Crystal	Symmetry	Case	Functional	Average volume per atom [A^3/atom]	experiment
Pb2SbTaO6	Amm2	-	SevenNet-0 (machine-learned potential)	19	-
Cd3SeTe2	P3m1	-0.5% uniaxial strain along [1-100]	PET-MAD-S 1.6 (machine-learned potential)	33	-
NbSi3C2Ge2	P3m1	-	vdW-DF-cx	15	-
MgCu2-type ScAl2	-	(001) biaxial strain, ε = +4.5%	WC	19	-
Tl3IrF6	Fm-3m	-	SevenNet-l3i5 (machine-learned potential)	20	-
rock-salt SiC	Fm-3m	-	revTPSS	8	SiC (R3m): volume = 10.35 Å³/atom (diffraction)
rhombohedral K2ClBr	R-3m	-	LDA	30	-
cubic SnS2	Fd-3m	-	PBE+D3	23	-
rhombohedral Bi7Sb	R3m	under uniaxial strain of +2% in the [0001] direction	r2SCAN	37	-
Mn2SeTe	R-3m	-	PBEsol	20	-
Pb2ZrNbO6	Pmm2	-	PBEsol	14	-
NiAs-type PtSb	P63/mmc	-	r2SCAN	21	volume = 20.20 Å³/atom (diffraction)
orthorhombic ScTaAlAs	Pmmn	-	r2SCAN	19	-
trigonal Sn2S3Te	P3m1	(0001) biaxial strain, ε = +2.4%	PBE+D3(BJ)	25	-
monoclinic Hf6CN5	C2/m	under uniaxial strain of -0.8% in the [100] direction	PBE	12	-
hexagonal HgInS2	P63/mmc	-	MACE-MPA-0 (machine-learned potential)	23	-